Simulation summary

r²SCANh run on Ac2SeF4 [R-3m] finished: calculated band gap = 4.87 eV
r²SCAN run on cesium potassium copper oxide CsK4CuO3 [P4/mmm], no spin finished: volume = 22.4 Å³/atom
HSE run on BSO4F [Cc] finished: calculated band gap = 8.94 eV
r²SCAN run on HgIn(CO3)2 [R-3] finished: volume = 13.1 Å³/atom
r²SCAN run on RbAuCl4 [C2/c] finished: energy of formation = -1.14 eV/atom; vs experiment: formation enthalpy -614 kJ/mol (isoperibol solution calorimetry)
GGA-PBEsol run on NiBi3 intermetallic [Pnma], compare: mixture finished: volume in PBEsol = 25.43 Å³ per atom, formation energy in PBEsol = -0.060 eV per atom; vs experiment: formation enthalpy -0.02073 eV/atom (298.15 K, solution calorimetry in liquid Bi)
HSEsol run on vacancy-ordered double perovskite Tl2ZrCl6 [Fm-3m] finished: calculated least direct gap = 4.70 eV, calculated band gap with spin-orbit coupling = 4.53 eV, density = 4.80 g/cm³, energy above competing phases = 8 meV/atom; vs experiment: density 4.65 g/cm³
r²SCAN run on vanadium technetium boride V3Tc4B3 [P6_3mc] finished: density = 8.51 g/cm³, energy above competing phases = 105 meV/atom, cohesive energy = 6.23 eV/atom, states at Fermi level = 0.81 per eV per atom
r²SCAN+U run on Rb2Mn3F12 [R-3m] finished: energy of formation = -2.83 eV/atom
r²SCAN run on CuSi4P3 [Cc] finished: density = 3.03 g/cm³, energy above competing phases = 7 meV/atom, cohesive energy = 4.29 eV/atom
GGA-PBEsol run on lithium tin sulfide Li4SnS4 [P-42_1c] finished: energy of formation = -1.04 eV/atom
r²SCAN+D4 run on CH3PCl3 [P1] finished: energy of formation = -0.52 eV/atom